Calculated properties

Q: What does LDA give for rock-salt lead telluride?
A: The cell volume per atom is 32.7 Å³/atom.
In the lab, PbTe (Fm-3m) shows a volume of 33.90 Å³/atom (diffraction).